Computed values

DFT-r2SCAN predicts that orthorhombic Cs3H2F (space group No. 69) has a unit cell dimension a of 6.215 angstrom, a lattice constant b of 6.215 angstrom, a unit-cell parameter c of 18.65 angstrom, a ρ of 3.870 g/cm^3, an average distance from each atom to its closest neighbor of 3.062 angstrom and a mean bond length at the Cs site for 6-fold coordination of 3.108 angstrom.

DFT-HSE06 gives monoclinic Cu2NiSiO4 (space group No. 10) a unit cell dimension a of 5.111 angstrom, a lattice constant b of 2.816 angstrom, a unit-cell parameter c of 5.908 angstrom, a ρ of 5.727 g/cm^3, an average distance from each atom to its closest neighbor of 1.831 angstrom and a lattice parameter β (conventional cell) of 108.6 °.

DFT-r2SCAN gives D022 MoNi3 a unit cell dimension a of 3.544 angstrom, a unit-cell parameter c of 7.362 angstrom, a ρ of 9.773 g/cm^3, an average distance from each atom to its closest neighbor of 2.506 angstrom and a minimum Mo–neighbor distance d_min of 2.506 angstrom.

r2SCAN+D3(BJ) predicts that triclinic ordered SiSbTe0.5Se2.5 (space group No. 1) (at 1 GPa) has a unit cell dimension a of 6.717 angstrom, a lattice constant b of 6.753 angstrom, a unit-cell parameter c of 7.748 angstrom, a ρ of 5.161 g/cm^3, an average distance from each atom to its closest neighbor of 2.424 angstrom and a shortest Sb–neighbor distance in the first coordination shell of 2.873 angstrom.

DFT-HSE06 predicts that tetragonal RbAgSe (space group No. 129) has a unit cell dimension a of 4.656 angstrom, a unit-cell parameter c of 7.929 angstrom, a ρ of 5.261 g/cm^3, an average distance from each atom to its closest neighbor of 3.034 angstrom and a mean bond length at the Rb site for 9-fold coordination of 3.526 angstrom.

DFT-r2SCAN predicts that tetragonal MgAg2SiTe4 (space group No. 121) has a unit cell dimension a of 6.293 angstrom, a unit-cell parameter c of 12.65 angstrom, a ρ of 5.160 g/cm^3 and an average distance from each atom to its closest neighbor of 2.637 angstrom.

DFT-r2SCAN predicts that HfTiAg (space group P4/nmm) has a unit cell dimension a of 3.473 angstrom, a unit-cell parameter c of 9.282 angstrom, a ρ of 9.913 g/cm^3 and an average distance from each atom to its closest neighbor of 2.840 angstrom.

DFT-r2SCAN predicts that rhombohedral ordered GaP0.75Sb0.25 (space group No. 160) has a unit cell dimension a of 3.973 angstrom, a unit-cell parameter c of 39.08 angstrom, a ρ of 4.604 g/cm^3 and an average distance from each atom to its closest neighbor of 2.388 angstrom.

DFT-r2SCAN gives monoclinic GeSi4C (space group No. 8) a unit cell dimension a of 6.288 angstrom, a lattice constant b of 3.627 angstrom, a unit-cell parameter c of 9.020 angstrom, a ρ of 3.180 g/cm^3, an average distance from each atom to its closest neighbor of 2.144 angstrom and a mean bond length at the Ge site for 4-fold coordination of 2.314 angstrom.

DFT-r2SCAN predicts that tetragonal Nb2IrPt5 (space group No. 139) has a unit cell dimension a of 5.567 angstrom, a unit-cell parameter c of 8.017 angstrom, a ρ of 18.09 g/cm^3, an average distance from each atom to its closest neighbor of 2.784 angstrom, a shortest Ir–neighbor distance in the first coordination shell of 2.784 angstrom and a maximum first-shell Ir–neighbour separation r_max of 2.809 angstrom.

DFT-r2SCAN gives orthorhombic ordered W0.8Mo0.2 (space group No. 69) a unit cell dimension a of 3.163 angstrom, a lattice constant b of 4.480 angstrom, a unit-cell parameter c of 22.38 angstrom, a ρ of 17.41 g/cm^3, an average distance from each atom to its closest neighbor of 2.739 angstrom and a shortest Mo–neighbor distance in the first coordination shell of 2.737 angstrom.

DFT-HSE06 predicts that rhombohedral BaCO3 (space group No. 160) ((0001) biaxial strain, ε = -0.5%) has a unit cell dimension a of 5.309 angstrom, a unit-cell parameter c of 9.365 angstrom, a ρ of 4.301 g/cm^3, an average distance from each atom to its closest neighbor of 1.576 angstrom, a shortest Ba–neighbor distance in the first coordination shell of 2.732 angstrom and a maximum first-shell Ba–neighbour separation r_max of 2.864 angstrom. In experiments on unstrained BaCO3 (witherite, Pnma), the density is 4.3 g/cm³.

DFT-r2SCAN gives monoclinic ordered CsGaSe0.5Te1.5 (space group No. 5) (remark: doubtful: two programs disagree under PBEsol) a unit cell dimension a of 12.04 angstrom.

DFT-r2SCAN predicts that Zr4PtCu (space group P4/mmm) has a unit cell dimension a of 3.302 angstrom, a unit-cell parameter c of 10.86 angstrom, a ρ of 8.747 g/cm^3, an average distance from each atom to its closest neighbor of 2.877 angstrom and a mean bond length at the Cu site for 8-fold coordination of 2.874 angstrom.

DFT-r2SCAN predicts that rhombohedral CsK2Cu3As2 (space group No. 166) (at 4 GPa) has a unit cell dimension a of 5.616 angstrom, a unit-cell parameter c of 20.37 angstrom, a ρ of 4.938 g/cm^3, an average distance from each atom to its closest neighbor of 2.709 angstrom, a shortest Cu–neighbor distance in the first coordination shell of 2.315 angstrom and a maximum first-shell Cu–neighbour separation r_max of 2.315 angstrom.

DFT-r2SCAN gives NaAgF6 (space group R-3) (+1% uniaxial strain along [1-100]) a unit cell dimension a of 5.158 angstrom, a unit-cell parameter c of 14.59 angstrom, a ρ of 3.652 g/cm^3, an average distance from each atom to its closest neighbor of 1.943 angstrom, a shortest F–neighbor distance in the first coordination shell of 1.891 angstrom and a maximum first-shell F–neighbour separation r_max of 1.891 angstrom.

DFT-r2SCAN predicts that monoclinic Na2HfCl2Br4 (space group No. 12) (remark: doubtful: two programs disagree under PBEsol) has a unit cell dimension a of 12.16 angstrom.

DFT-r2SCAN gives monoclinic AlSiAs (space group No. 8) a unit cell dimension a of 6.847 angstrom, a lattice constant b of 3.957 angstrom, a unit-cell parameter c of 9.778 angstrom, a ρ of 3.259 g/cm^3, an average distance from each atom to its closest neighbor of 2.417 angstrom and a mean bond length at the As site for 4-fold coordination of 2.436 angstrom.

DFT-HSE06 gives orthorhombic ordered Cd0.8Hg0.2S0.8Te0.2 (space group No. 44) a unit cell dimension a of 4.275 angstrom, a lattice constant b of 4.276 angstrom, a unit-cell parameter c of 29.93 angstrom, a ρ of 5.499 g/cm^3, an average distance from each atom to its closest neighbor of 2.588 angstrom and a shortest S–neighbor distance in the first coordination shell of 2.560 angstrom.

r2SCAN+D3(BJ) gives Hf2TiSe3Te3 (space group P3m1) a unit cell dimension a of 3.788 angstrom, a unit-cell parameter c of 19.47 angstrom, a ρ of 7.034 g/cm^3, an average distance from each atom to its closest neighbor of 2.722 angstrom, a shortest Se–neighbor distance in the first coordination shell of 2.650 angstrom and a maximum first-shell Se–neighbour separation r_max of 2.677 angstrom.

DFT-r2SCAN gives Pb3Sn3Se2Te4 (space group C2/m) a unit cell dimension a of 19.61 angstrom, a lattice constant b of 4.472 angstrom, a unit-cell parameter c of 9.011 angstrom, a ρ of 7.127 g/cm^3, an average distance from each atom to its closest neighbor of 3.083 angstrom and a lattice parameter β (conventional cell) of 103.9 °.

DFT-PBEsol predicts that tetragonal Ni5SiAs (space group No. 123) has a unit cell dimension a of 3.566 angstrom, a unit-cell parameter c of 6.317 angstrom, a ρ of 8.194 g/cm^3 and an average distance from each atom to its closest neighbor of 2.361 angstrom.

DFT-PBEsol gives rhombohedral Sc5C (space group No. 166) a unit cell dimension a of 3.256 angstrom, a unit-cell parameter c of 40.50 angstrom, a ρ of 3.171 g/cm^3 and an average distance from each atom to its closest neighbor of 2.728 angstrom.

DFT-HSE06 predicts that low-pressure Mg3BN3 ((11-20) biaxial strain, ε = -0.5%) has a unit cell dimension a of 3.521 angstrom, a unit-cell parameter c of 15.95 angstrom, a ρ of 2.428 g/cm^3, an average distance from each atom to its closest neighbor of 1.732 angstrom, a shortest Mg–neighbor distance in the first coordination shell of 2.027 angstrom and a maximum first-shell Mg–neighbour separation r_max of 2.133 angstrom. Measurements on Mg3BN3 (hexagonal, Mg3BN3(I), low-pressure phase, P63/mmc) find a density of 2.39 g/cm³. Measurements on unstrained Mg3BN3 (P63/mmc) find a = 3.545, c = 16.035 Å (diffraction).